{"formula": "Hf2N2Se", "sg": "Immm", "xc": "r2SCAN", "volume [Å³ per atom]": 17.3}
{"formula": "Ni2Co3Fe2", "sg": "R3m, no. 160", "xc": "PBEsol", "volume [Å³ per atom]": 10.6}
{"formula": "Zn3Cd2MgS6", "sg": "P3m1, no. 156", "case": "P3m1-type order, 29% pairs of dissimilar atoms", "xc": "PET-MAD-S 1.6+D3(BJ) (machine-learned potential)", "volume [Å³ per atom]": 21.6}
{"formula": "ordered Si0.5Sn0.5", "sg": "Cm, no. 8", "case": "(001) in-plane biaxial strain of -0.5%", "xc": "LDA", "volume [Å³ per atom]": 27.8}
{"formula": "Sn4Pd3", "sg": "C2/m, no. 12", "xc": "SevenNet-0 (machine-learned potential)", "volume [Å³ per atom]": 21.3}
{"formula": "InYb3C", "sg": "Pm-3m, no. 221", "case": "-0.5% [111] uniaxial strain", "xc": "PBEsol", "volume [Å³ per atom]": 23.9}
{"formula": "Co3Nb2Si Laves phase", "xc": "r2SCAN", "volume [Å³ per atom]": 12.6}
{"formula": "Sc2GaSb", "sg": "Cmcm", "case": "-3.6% uniaxial strain along [001]", "xc": "CHGNet 0.3.0 (machine-learned potential)", "volume [Å³ per atom]": 22.8}
{"formula": "zinc thiogallate", "sg": "P-3m1, no. 164", "xc": "HSE06+D3", "volume [Å³ per atom]": 20.6}
{"formula": "Ir4Ta4SrBa3", "sg": "I4mm, no. 107", "xc": "SG4", "volume [Å³ per atom]": 26.1}
{"formula": "C2H3AuClN", "sg": "P2_1/m, no. 11", "case": "pressurized to 0.5 GPa", "xc": "r2SCAN+D3(BJ)", "volume [Å³ per atom]": 13.2}
{"formula": "Ga2Zn3CdAg2S8", "sg": "P1, no. 1", "case": "pressurized to 8 GPa", "xc": "PBEsol", "volume [Å³ per atom]": 18.9}
{"formula": "CH7Ga3O", "sg": "P-1", "case": "-1.2% biaxial strain in the (010) plane", "xc": "rVV10", "volume [Å³ per atom]": 14.4}
{"formula": "HfTiGe", "sg": "P-62m", "case": "-1% uniaxial strain along [11-20]", "xc": "PET-MAD-S 1.6 (machine-learned potential)", "volume [Å³ per atom]": 17.6}
{"formula": "Co4WV3Ge4", "sg": "Pm, no. 6", "xc": "HSE06", "volume [Å³ per atom]": 12.5}
{"formula": "ordered CuI0.75Cl0.25", "sg": "P-43m, no. 215", "case": "(001) in-plane biaxial strain of -0.5%", "xc": "r2SCAN", "volume [Å³ per atom]": 25.1}
{"formula": "Ti2CSi", "sg": "P6_3/mmc, no. 194", "xc": "LDA", "volume [Å³ per atom]": 12.3}
{"formula": "Ba2Cu2Cr2TeS5", "sg": "Pm", "xc": "PET-OMat-S (machine-learned potential)", "volume [Å³ per atom]": 22.3}
{"formula": "ReNb8", "sg": "I4/mmm, no. 139", "xc": "PET-OMat-S (machine-learned potential)", "volume [Å³ per atom]": 17.9}
{"formula": "Y3Ga2PbGe", "sg": "Cm", "xc": "PBEsol", "volume [Å³ per atom]": 23.0}
{"formula": "Hg2GeSiAs4", "sg": "Aem2, no. 39", "xc": "PET-OMAD-S (machine-learned potential)", "volume [Å³ per atom]": 24.7}
{"formula": "IrLa4O7", "sg": "C2/m, no. 12", "case": "pressurized to 2 GPa", "xc": "vdW-DF-cx", "volume [Å³ per atom]": 15.0}
{"formula": "GaB2As3", "sg": "P63mc", "xc": "r2SCAN", "volume [Å³ per atom]": 16.5}
{"formula": "In4Sc5Ge", "sg": "P4/mmm, no. 123", "case": "(110) in-plane biaxial strain of +3%", "xc": "r2SCAN", "volume [Å³ per atom]": 22.4}
{"formula": "C2H6Zn", "sg": "P2_1/c, no. 14", "xc": "rVV10", "volume [Å³ per atom]": 9.6, "lab value": "volume 10.61 Å³/atom (150 K, diffraction)"}
{"formula": "C12H14Ru", "sg": "P2_12_12_1, no. 19", "xc": "r2SCAN+D3(BJ)", "volume [Å³ per atom]": 8.4, "lab value": "volume 8.68 Å³/atom (100 K, diffraction)"}
{"formula": "B3 beryllium selenide", "case": "(111) in-plane biaxial strain of -3%", "xc": "HSE06", "volume [Å³ per atom]": 16.2}
{"formula": "iridium oxide", "sg": "Pa-3, no. 205", "case": "pressurized to 5 GPa", "xc": "PET-OMat-S (machine-learned potential)", "volume [Å³ per atom]": 9.8, "lab value": "IrO2 (P42/mnm) at ambient pressure: volume 10.68 Å³/atom (diffraction)"}
{"formula": "V2NbTaPbO11", "sg": "R3m, no. 160", "case": "(0001) in-plane biaxial strain of -2%", "xc": "PBEsol", "volume [Å³ per atom]": 14.8}
{"formula": "Ta2VFe3", "sg": "R-3m", "case": "spins 120° order", "xc": "r2SCAN", "remark": "doubtful", "volume [Å³ per atom]": 13.5}
{"formula": "Pb2IrCa", "sg": "Cmcm, no. 63", "case": "(001) in-plane biaxial strain of -2%", "xc": "PET-OMAD-S (machine-learned potential)", "volume [Å³ per atom]": 23.4}
{"formula": "TiCu2BaS4", "sg": "I222, no. 23", "case": "pressurized to 1.5 GPa", "xc": "N12", "volume [Å³ per atom]": 21.4}